Within DFT-r2SCAN, Na2MoCl5F in Cm is found to have an average distance between each F atom and its closest neighbour of 1.998 Å and an average distance between each Cl atom and its closest neighbour of 2.383 Å.
Within DFT-r2SCAN, Mg4OSe3 in Pm-3m is found to have a V/N of 18.0 Å3/atom.
the CaCuIn(10-10) surface in P-62m (film thickness 19.1 Å) was studied in r²SCAN+SOC, where its WF equals 2.84 eV.
AsBa2MgSb in Cmc2_1 was studied in BLYP, where its calculated smallest valence-to-conduction band gap at the same k-point equals 1.331 eV.
Within PET-OMat-S (machine-learned potential), Al substituting for Si (next to 2 C) in SnSi4C2Ge3 in Cm (1 in 12) is found to have a substitution energy of -0.77 eV.
Within DFT-HSE06, zinc at the gallium position (next to 1 Ga and 3 Pt) in Ga3PtY3 in P-1 (substituted fraction x = 1/12) is found to have a substitution energy of 0.73 eV.
Within DFT-PBEsol, ScNi3PtAu in R3m is found to have a formation energy per atom of -0.50 eV per atom.
the As2BaCaCd(100) surface in Cmc2_1 (film thickness 6.6 Å) was studied in DFT-r2SCAN, where its electron affinity (EA) equals 3.06 eV.
Within DFT-PBEsol, ordered Sn0.4Ge0.6S0.2Te0.1Se0.7 in Pm is found to have an average distance from Se to its 3 nearest neighbors of 2.729 Å and an average distance from Te to its 3 nearest neighbors of 2.842 Å.
Phosphorus at the carbon position (next to 6 Ta) in C5MoTa2Zr2 in C2/m (substituted fraction x = 1/15) was studied in r²SCAN+SOC (remark: doubtful: it includes the strain energy of another functional's geometry), where its substitution energy equals 1.44 eV.
the Ag8Al(001) surface in I4/mmm (film thickness 6.1 Å) was studied in DFT-r2SCAN, where its surface formation energy equals 1.03 J/m2.
Experiment gives bulk BaCrO4 (Pnma) a band gap of 2.63 eV (powder, UV-visible diffuse reflectance). Within DFT-HSE06, the (100) surface of BaCrO4 in I41/amd (7.8 Å film) is found to have a calculated smallest valence-to-conduction band gap at the same k-point of 4.322 eV.
A neutral ruthenium antisite on the silicon site (11-fold site) in Ge2Ni5Ru2Si2 in P3m1 (33 atoms per supercell) was studied in v2-sregTM, where its density of states N(E) averaged over approximately EF ± 0.4 eV equals 0.695 states/eV per atom.
the FeIr2Rh(100) surface in I4/mmm (film thickness 7.6 Å) was studied in DFT-HSE06, where its calculated energy band gap equals 0.00 eV.
Within PET-OMat-S (machine-learned potential), the Br6SeTl2(101) surface in I4/m (film thickness 5.9 Å) is found to have a surface formation energy of 0.02 J/m2.
The neutral oxygen self-interstitial in CoO6RuSr in P312 (27 atoms per supercell) was studied in PBEsol+DMFT, where its long-time d-shell moment in the paramagnet (maximum over sites) equals 0.892 μB and its largest unscreened (instantaneous) d-shell local moment equals 1.852 μB.
Within DFT (LDA), the Ag3La4Sn(100) surface in I4/mmm (film thickness 5.4 Å) is found to have a WF of 3.13 eV.
Within v2-sregTM, a neutral hydrogen interstitial in HfS4Sc2 in Cmmm (28 atoms per supercell) is found to have a density of states N(E) averaged over approximately EF ± 0.4 eV of 0.392 states/eV per atom.
Within PET-OMAD-S (machine-learned potential), the AlRu3Ta4(110) surface in P4/mmm (film thickness 6.3 Å) is found to have a surface formation energy of 2.36 J/m2.
Within MACE-MPA-0 (machine-learned potential), PbS2Sn in P2_1/c (remark: doubtful: it includes the strain energy of another functional's geometry) is found to have a formation energy per atom of -0.48 eV per atom.
Within rVV10, a sheet of Mo2SSe2Te in C2/m (2 layers) is found to have a calculated smallest valence-to-conduction band gap at the same k-point of 1.193 eV.
O4SrY in C2/m was studied in DFT-PBEsol, where its formation energy per atom equals -2.41 eV per atom.
Ruthenium at the iron position in FeZn4Zr in F-43m (substituted fraction x = 1/4) was studied in optPBE-vdW, where its substitution energy equals -1.28 eV.
Within DFT-PBEsol, iodine at the bromine position (4-fold site) in Br3CsLi2 in P-4m2 (substituted fraction x = 1/24) is found to have a substitution energy of 0.61 eV.
Chlorine at the phosphorus position in Ba4GeP in P4/mmm (substituted fraction x = 1/4) was studied in AM05 (remark: doubtful: it includes the strain energy of another functional's geometry), where its substitution energy equals -0.57 eV.
Within DFT-r2SCAN, ordered Cd0.25Hg0.25Zn0.5S0.75Se0.25 in Cm is found to have a bulk modulus B0 of 65 GPa.
the Mg2Pt3Ta(101) surface in P4/mmm (film thickness 11.1 Å) was studied in r²SCAN+SOC, where its density of states N(E) averaged over approximately EF ± 0.2 eV equals 0.433 states/eV per atom.
Within DFT-HSE06, the BiFeO6Pb2(010) surface in C2/m (film thickness 11.3 Å) (remark: not the ground state) is found to have a largest local magnetic moment (spin contribution) of 2.741 μB.
Within PET-MAD-S 1.6 (machine-learned potential), ordered Li2Si0.5Ge0.5S3 in Cm is found to have a bulk modulus B0 of 39 GPa.
Se substituting for S in BeCd3S4 in P-43m (1 in 16) was studied in DFT-PBEsol, where its substitution energy equals 0.29 eV.
In experiments on bulk Co0.3333TiS2 (alloy), the band gap is 0 eV (a metal, no gap). Within rev-vdW-DF2, the (11-20) surface of Ti3CoS6 in R-3 (11.5 Å film) is found to have a calculated energy band gap of 0.00 eV.
Within N12, a neutral Ti vacancy in Ti2MoCu in Fm-3m (32-atom cell, from the pure elements) (remark: doubtful: it includes the strain energy of another functional's geometry) is found to have a defect formation energy of 3.15 eV.